First-principles data

formula, space group, case, theory, remark, result, measured
ordered Sn0.5Ge0.5, "P-6m2, hexagonal", +3% biaxial strain parallel to (11-20), GFN1-xTB (tight binding), -, V/N 29.2 Å³/atom, -
ordered Mg0.5Zn0.5Se, "Cm, monoclinic", +0.8% biaxial strain parallel to (100), PBEsol, -, V/N 24.5 Å³/atom, -
cubic SrRuO3, Pm-3m, -, MACE-MPA-0 (machine-learned potential), -, V/N 12.6 Å³/atom, SrRuO3 (Pnma): volume 12.08 Å³/atom (diffraction)
ordered MgS0.5Se0.5, "P-4m2, tetragonal", -, PBEsol, -, volumetric mass density 2.730 g/cm³; ⟨dNN⟩ 2.486 angstrom; cell length a 4.098 angstrom; unit cell dimension c 5.782 angstrom; average Mg-site bond length (4 nearest neighbors) 2.508 angstrom, -
ZrHf3S4Se4, "P3m1, trigonal", +0.8% biaxial strain parallel to (0001), HSE06@PBE, -, theoretical band gap 1.45 eV, -
CoRuV2Si2, "R-3m, rhombohedral", -1% biaxial strain parallel to (0001), LAK, -, theoretical band gap 0.00 eV, -
LiMg6GaO8, P4/mmm, -1% uniaxial strain along [110], PBE, without LO-TO splitting, highest phonon wavenumber at q = 0 (without LO–TO splitting) 637 cm^-1, -
Na2WO4, Cmcm, -, LDA, without LO-TO splitting, highest phonon wavenumber at q = 0 (without LO–TO splitting) 960 cm^-1, "Na2WO4 (cubic spinel, Fd-3m): highest zone-centre phonon 925 cm⁻¹ (powder, 300 K, Raman spectroscopy)"